DFT results

[PET-OMat-S (machine-learned potential)] Fe5Ni in P4/mmm, -3% uniaxial strain along [001] (remark: not the ground state): volume = 11.3 Å3/atom
[PBEsol] 2H-silicon: volume = 20.0 Å3/atom; vs observed: Si (Fd-3m): volume = 20.02 Å³/atom (diffraction)
[optB88-vdW] cubic RhAgCdH6 in F-43m: heat of formation = 0.11 eV/atom
[HSE06] rhombohedral BiOsBa2O6 in R-3, uniaxially strained by +1.5% along [1-100] (remark: not the ground state): lowest zone-center optical phonon frequency (negative if imaginary) = 55.89 cm^-1